First-principles data

Task: estimate the r2SCAN+U result for BaCo3V2O8(OH)2 in R-3m, rhombohedral.
Answer: elastic constant (C11) 146 GPa, elastic constant (C12) 65.3 GPa, elastic constant (C13) 65.3 GPa, elastic constant (C33) 192 GPa, elastic constant (C44) 28.7 GPa and elastic constant (C14) 1.3 GPa

Task: estimate the r2SCAN+rVV10 result for Cs2HgSiTe4 in I-42m, tetragonal.
Answer: electron mass (in the ab plane) 0.39 m_e and electron mass (along c) 0.43 m_e

Task: estimate the r2SCAN+rVV10 result for ZnGaSnSb3 in Imm2, orthorhombic.
Answer: nearest neighbours (Zn–Sb) 2.62 Å, nearest neighbours (Ga–Sb) 2.64 Å and nearest neighbours (Sn–Sb) 2.81 Å

Q: What does r2SCAN meta-GGA give for Sr2PdSi2 in C2/m?
A: The field gradient Vzz (Pd) is 14.2 ×10²¹ V/m², the field gradient's asymmetry (Pd) is 0.05, the quadrupole coupling size (Pd) is 226 MHz and the highest NQR line (Pd) is 67.7 MHz.

Task: estimate the r2SCAN meta-GGA result for La3ZnAl2 in P-3m1 (remark: metallic, and in good metals electrons carry most of the heat).
Answer: bulk over shear modulus 1.77, longitudinal sound speed 3.98 km/s, transverse sound speed 2.26 km/s, mean sound speed 2.51 km/s, Debye temperature 248 K and minimum lattice thermal conductivity 0.52 W/(m K)

Q: What does r2SCAN+U+rVV10 give for C4H4Mn3O10P2 in P-1, triclinic?
A: The volume is 11 Å³/atom.
Experiment gives it a volume of 10.93 Å³/atom (293 K, diffraction).

Q: What does r2SCAN meta-GGA give for BaCeV2O8 in P-3m1, trigonal?
A: The nearest neighbours (V–O) is 1.64 Å, the nearest neighbours (Ce–O) is 2.23 Å and the nearest neighbours (Ba–O) is 2.83 Å.

Task: estimate the r2SCAN meta-GGA result for Sc2HfTi3N6 in C2/m, monoclinic.
Answer: permittivity at 633 nm (ε1) -5.0 and permittivity at 633 nm (ε2) 3.1

Q: What does r2SCAN meta-GGA give for CoPt5 in Amm2, orthorhombic?
A: The nearest neighbours (Co–Pt) is 2.61 Å and the nearest neighbours (Pt–Pt) is 2.71 Å.

Q: What does r2SCAN meta-GGA give for Tl2FePu3O12 in C2/m, monoclinic?
A: The electron mass (at 20° from the normal to the ab plane) is 3.6 m_e, the electron mass (along b) is 5.8 m_e and the electron mass (at 20° from a) is 13 m_e.

Task: estimate the r2SCAN meta-GGA result for Nb4Sn2C in Pbam.
Answer: electrons per atom (filled shells, Nb 4d) 4.2, band centre from the Fermi level (filled shells, Nb 4d) -2.45 eV, electrons per atom (filled shells, Sn 5s) 1.3, band centre from the Fermi level (filled shells, Sn 5s) -8.24 eV, electrons per atom (filled shells, Sn 5p) 2.7 and band centre from the Fermi level (filled shells, Sn 5p) -3.28 eV

Q: What does r2SCAN meta-GGA give for Ac2AgAu3 in Pmm2?
A: The electrons per atom (filled shells, Ac 6d) is 2.2, the band centre from the Fermi level (filled shells, Ac 6d) is -2.83 eV, the electrons per atom (filled shells, Ac 5f) is 0.4, the band centre from the Fermi level (filled shells, Ac 5f) is -2.98 eV, the electrons per atom (filled shells, Ag 4d) is 9.8 and the band centre from the Fermi level (filled shells, Ag 4d) is -5.08 eV.

Task: estimate the HSE06 hybrid DFT result for KHg2PdBr8 in P-1, triclinic.
Answer: sizes of the largest moments within atomic spheres (Pd) 0.52 μB and sizes of the largest moments within atomic spheres (Br) 0.14 μB

Task: estimate the r2SCAN meta-GGA result for MgIr6Ga5 in Cmmm, orthorhombic (remark: metallic, and in good metals electrons carry most of the heat).
Answer: bulk over shear modulus 2.27, longitudinal sound speed 4.94 km/s, transverse sound speed 2.60 km/s, mean sound speed 2.91 km/s, Debye temperature 361 K and minimum lattice thermal conductivity 0.98 W/(m K)

Q: What does r2SCAN+rVV10 give for Ba3MnS5 in I4/mcm, tetragonal?
A: The distance to the next valence band of its spin is 0.26 eV.

Q: What does r2SCAN meta-GGA give for HfTe in P-6m2?
A: The sunlight absorbed by an opaque piece is 52 %, the daylight through a 10 nm film is 29 %, the width of hyperbolic range is 0.00 eV and the mean interband ε2 from 800 to 2500 nm is 20.